DFT (PBE) predicts that Al3TaO7 (C2221) has a computed min. direct gap of 3.059 eV.
DFT-LDA predicts that ZrPCl (P3m1) (remark: doubtful) has an electron effective mass m* of 1.07 m₀.
PET-OMat-S (machine-learned potential) predicts that TiMoMn2 (Fm-3m) has a bulk elastic modulus of 218 GPa.
rev-vdW-DF2 gives Pt3PdGeSi3 (Pm) ((010) plane strained biaxially by +0.5%) a V/N of 16 Å³/atom.
optB86b-vdW+U gives hexagonal Gd2O3 (P-3m1) (-4.5% uniaxial strain along [1-100], other dimensions held) a magnetic moment of 2.8 Bohr magnetons per atom.
PET-OMat-S (machine-learned potential) predicts that a two-dimensional (2D) nanosheet of Cd2SbI has a ΔHf of -0.3 eV per atom.
DFT (PBE) gives NaAlMo2O8 (P2) (with the lattice vectors of AgAlMo2O8) (remark: without LO-TO splitting) an ω_max(Γ) of 861 cm-1.
DFT (PBE) predicts that Ga4Al2N3P3 (Cm) ((100) plane strained biaxially by -4.5%) has a mean density of states in a window of roughly ±0.4 eV centred on EF of 0.040 states/eV per atom.
DFT (r2SCAN) gives In4PAsSb2 (P3m1) ((0001) plane strained biaxially by -1.5%) an a-axis length of 4.367 Å, a unit cell dimension c of 14.73 Å, a crystal density of 5.521 g cm⁻³, a mean nearest-neighbour distance of 2.669 Å, a minimum distance from In to its nearest neighbors of 2.561 Å and a longest In bond length in the first coordination shell of 2.838 Å.
PBE+D3(BJ) predicts that HfZrNbS6 (P3m1) (-2.4% biaxial strain in the (0001) plane) has a V/N of 20 Å³/atom.
DFT (r2SCAN) predicts that Si4GeCSn2 (Cm) ((001) plane strained biaxially by +1.5%) has a longest C bond length in the first coordination shell of 1.974 Å and a (001) out-of-plane strain of -1.036 %.
DFT (PBE) gives CaMgF4 (Cmmm) a computed band gap of 6.7 eV.
PET-MAD-S 1.6 (machine-learned potential) predicts that Ba2SnS4 (Ama2) has a V/N of 31 Å³/atom. Experiment gives Ba2SnS4 (Pna21) a volume of 29.54 Å³/atom (diffraction).
MACE-MPA-0 (machine-learned potential) gives HfSiO4 (P-3m1) a V/N of 23 Å³/atom. In the lab, HfSiO4 (I41/amd) shows a volume of 10.73 Å³/atom (diffraction).
DFT (PBE) gives a sheet of C (+1.5% uniaxial strain along a shortest lattice vector) a lowest zone-center optical phonon frequency (negative if imaginary) of 870.9 cm-1.
SevenNet-l3i5 (machine-learned potential) predicts that Pb2TiZrO6 (P4/mcc) has a V/N of 14 Å³/atom.
rSCAN predicts that ordered Mg0.75Zn0.25O (Imm2) has a computed min. direct gap of 3.270 eV.
DFT (PBEsol) gives RbPbBr3 (Pm-3m) (at 2 GPa) a computed band gap of 1.1 eV.
LAK gives Nb3MoN4 (Pmm2) (+4.5% [010] uniaxial strain) a mean density of states in a window of roughly ±0.2 eV centred on EF of 0.293 states/eV per atom.
DFT (PBE) predicts that KAu3O2 (P-3m1) has a hole effective mass (harmonic mean over directions) of 0.625 m₀, a stiffness matrix element C11 of 22.09 GPa, a stiffness matrix element C12 of 14.50 GPa, a stiffness matrix element C13 of 4.93 GPa and a stiffness matrix element C33 of 9.92 GPa.
DFT (PBE) gives BiP (P63mc) an energy difference ΔE with respect to the R3m phase of 138.2 meV atom⁻¹.
SCAN predicts that HfWO4 (P4/mmm) (-0.75% [001] uniaxial strain) has a computed band gap of 0.0 eV.
PBE+D3(BJ) gives TaSe2 (P63/mmc) ((0001) plane strained biaxially by +0.75%) a V/N of 22 Å³/atom. Experiment gives unstrained TaSe2 (P63/mmc) a volume of 21.58 Å³/atom (diffraction).
mBJ gives Li2GaAlGe2 (R3m) (remark: doubtful) an electron effective mass m* of 0.06 m₀.